Compound & Symmetry & Case & Theory & Remark & Result & measured \\
\hline
hexagonal MnTaGe & P-62m, no. 189 & - & DFT-PBEsol & - & ΔE$_{f}$ -0.34 eV/atom & - \\
monoclinic Mg$_{2}$GeSn$_{3}$O$_{6}$ & Cm, no. 8 & - & MACE-MPA-0 (machine-learned potential) & doubtful: it relaxed to a cell whose proportions differ from the given one's by over 8% & minimum optical phonon frequency ω$_{min}$ at the Γ point (imaginary modes negative) 62.23 cm-1 & - \\
orthorhombic Al$_{3}$PtTi$_{2}$ & Cmmm, no. 65 & - & DFT-r2SCAN & - & distance from Pt to its farthest first-shell neighbor 2.830 Å & - \\
orthorhombic SnCdMg$_{2}$O$_{4}$ & Imm2, no. 44 & - & DFT-PBEsol & - & ΔE$_{f}$ -1.69 eV/atom & - \\
YNiMn & Pmma & - & DFT-PBEsol & - & elastic Debye temperature θ$_{D}$ 319.1 K & - \\
cubic AlMn & Pm-3m, no. 221 & - & DFT (LDA) & - & density of states N(E) averaged over approximately E$_{F}$ ± 0.2 eV 1.196 states/eV per atom; average electron speed at the Fermi level 2.334 10⁵ m/s; spin polarization ratio near the Fermi energy -77.24 %; highest spin moment of any atom 1.876 μ_B & AlMn (τ, P4/mmm): ordered moment 1.94 μB (for Mn) \\
Ga7P2As3Sb2 & Cm & - & r²SCAN-L & - & average volume per atom 23.8 A^3/atom & - \\
tetragonal GaBN$_{2}$ & P-4m2, no. 115 & uniaxial strain ε = -1% along [110] & DFT-HSE06 & doubtful: the result may have an error that comes from the set-up or the analysis & electron effective mass 0.44 m_e & - \\
monoclinic V$_{3}$WO$_{8}$ & P2/m, no. 10 & strained +2.4% in shear between [010] and [001] & PET-OMat-S (machine-learned potential) & doubtful: it relaxed to a cell whose proportions differ from the given one's by over 8% & E$_{strained}$ − E$_{unstrained}$ 1.973 meV/atom; shearing stress (τ) 2.443 GPa & - \\
monoclinic Ta$_{2}$BaS$_{6}$ & C2/m, no. 12 & +1% isotropic strain within the (100) plane & DFT-HSE06 & - & cell length a 11.79 Å; b 4.762 Å; cell length c 9.497 Å; mass per unit volume 4.672 g cm⁻³; average nearest-neighbor distance ⟨d$_{NN}$⟩ 2.412 Å; shortest Ta–X distance (X in the first shell) 2.258 Å & - \\
orthorhombic Pt$_{2}$GeSn & Pmma, no. 51 & - & DFT-r2SCAN & - & density of states N(E) averaged over approximately E$_{F}$ ± 0.4 eV 0.375 states/eV per atom; energy relative to the Pmmn ordering 50.17 meV/atom & - \\
rhombohedral MoS$_{2}$ & - & - & non-SCC DFTB+LJ (tight binding) & - & directional harmonic mean hole mass ⟨1/m$_{h}$*⟩⁻¹ 0.740 m_e & MoS2 (2H, P63/mmc): hole mass 0.8 m_e (in the basal plane, 20 K, ARPES) \\
CaCu2Ga & R-3m & - & optB86b-vdW & - & density of states N(E) averaged over approximately E$_{F}$ ± 0.2 eV 0.433 states/eV per atom; average electron speed at the Fermi level 7.167 10⁵ m/s & - \\
tetragonal TiCdK$_{2}$O$_{4}$ & I-4, no. 82 & strained +3.38% in shear between [001] and [110] & vdW-DF-C09 & - & calculated bandgap energy 3.00 eV & - \\
alpha-Zn3P2 & P42/nmc & +2.4% uniaxial strain along [001], other dimensions held & DFT-PBEsol & doubtful: the gap is so narrow that the bands may be inverted & electron effective mass 0.15 m_e & - \\
Co2Ir4GaAl & P4/mmm & - & r²SCAN+rVV10 & - & bulk elastic modulus 264 GPa & - \\
AuCu3-type In$_{3}$U & - & - & DFT-r2SCAN & not the ground state & total magnetic moment per atom 0.72 μ_B/atom & - \\
tetragonal RbCsH$_{2}$Cl$_{4}$ & I422, no. 97 & pressurized to 1.5 GPa & DFT (LDA) & - & electron effective mass 0.41 m_e & - \\
hexagonal YKO$_{2}$ & P6$_{3}$/mmc, no. 194 & - & DFT-PBEsol & - & electron effective mass 0.75 m_e & - \\
orthorhombic In$_{2}$B$_{2}$As$_{3}$Sb & Fmm2, no. 42 & - & BEEF-vdW & - & density of states N(E) averaged over approximately E$_{F}$ ± 0.2 eV 0.072 states/eV per atom & - \\
β-PbO$_{2}$ & - & (001) in-plane biaxial strain of +3%, no out-of-plane cell relaxation & DFT-PBEsol & - & E$_{strained}$ − E$_{unstrained}$ 16.78 meV/atom; average of the two in-plane principal stresses (tension taken as positive) 6.174 GPa & - \\
tetragonal BiNbSc & I4/mmm, no. 139 & - & DFT-r2SCAN & - & ΔE$_{f}$ -0.41 eV/atom & - \\
tetragonal Hg$_{2}$CsP & I4$_{1}$/amd, no. 141 & - & DFT-r2SCAN & - & density of states N(E) averaged over approximately E$_{F}$ ± 0.2 eV 0.573 states/eV per atom & - \\
orthorhombic Ir$_{2}$FeCr & Pmmm, no. 47 & +3% isotropic strain within the (001) plane & TM & doubtful & density of states N(E) averaged over approximately E$_{F}$ ± 0.2 eV 1.007 states/eV per atom; average electron speed at the Fermi level 3.285 10⁵ m/s; spin polarization ratio near the Fermi energy -23.15 %; highest spin moment of any atom 2.745 μ_B & - \\
trigonal Cu$_{3}$Ag$_{2}$Ru & P3m1, no. 156 & - & TPSS & - & calculated bandgap energy 0.00 eV & - \\
tetragonal Pt$_{9}$RuW$_{2}$ & P4/mmm, no. 123 & - & DFT-HSE06 & - & density of states N(E) averaged over approximately E$_{F}$ ± 0.4 eV 0.772 states/eV per atom; Hill shear modulus 103.5 GPa; E$_{Hill}$ 277.4 GPa; elastic stiffness c11 391.6 GPa; elastic stiffness c12 235.8 GPa; elastic stiffness c13 243.4 GPa & - \\
chalcopyrite GaCuS$_{2}$ & - & -2.4% isotropic strain within the (110) plane & B1WC & - & calculated smallest direct gap 2.147 eV & unstrained GaCuS2 (chalcopyrite, I-42d): band gap 2.5 eV (298 K) \\
TiRh & P4/mmm & +4.5% shear strain between [100] and [001] & mBEEF & - & density of states N(E) averaged over approximately E$_{F}$ ± 0.2 eV 1.057 states/eV per atom; average electron speed at the Fermi level 3.771 10⁵ m/s; E$_{strained}$ − E$_{unstrained}$ 4.319 meV/atom; shearing stress (τ) 2.329 GPa & - \\
orthorhombic InCuSrS$_{3}$ & Cmcm, no. 63 & uniaxial strain ε = -1% along [001] & DFT-PBEsol & - & E$_{strained}$ − E$_{unstrained}$ 0.493 meV/atom; uniaxial tensile stress (negative in compression) -0.708 GPa & - \\
orthorhombic Ni$_{2}$TiSi$_{6}$ & Immm, no. 71 & - & MACE-MPA-0 (machine-learned potential) & without LO-TO splitting & top zone-centre optical mode 331 cm-1 & - \\
monoclinic NiBa$_{2}$I & P2$_{1}$/m, no. 11 & - & PET-OMat-S (machine-learned potential) & - & bulk elastic modulus 12 GPa & - \\
tetragonal MoW$_{3}$O$_{12}$ & I4mm, no. 107 & (110) in-plane biaxial strain of +2%, no out-of-plane cell relaxation & DFT-HSE06 & - & calculated bandgap energy 1.43 eV & - \\